Within r2SCAN+rVV10, CdSnGeAsP (space group P1, no. 1) is found to have a V/N of 23.8 Å^3/atom.
Y2Co3Al9 intermetallic (space group Cmcm, no. 63) was studied in DFT (r2SCAN), where its V/N equals 15.5 Å^3/atom. When Y2Co3Al9 (Cmcm) is measured, the volume is 15.83 Å³/atom (diffraction).
Li2Ca2P6O18·8H2O (space group P-1, no. 2) was studied in r2SCAN+rVV10, where its V/N equals 9.9 Å^3/atom.
Within DFT (PBEsol), V2RuPt (space group Cmmm) is found to have a V/N of 13.5 Å^3/atom.
Within r2SCAN+U, the yttrium manganese iron oxide YMnFeO5 (space group Pbam, no. 55) is found to have a V/N of 11.1 Å^3/atom.
the indium tin oxide In2SnO5 (space group Pnnm, no. 58) was studied in DFT (r2SCAN), where its V/N equals 16.4 Å^3/atom.
Within DFT (r2SCAN), Ca2Cu2Sn intermetallic (space group C2/c, no. 15) is found to have a V/N of 21.8 Å^3/atom.
Mn2Al3 intermetallic (space group P4_132, no. 213) was studied in DFT (r2SCAN), where its V/N equals 14.0 Å^3/atom.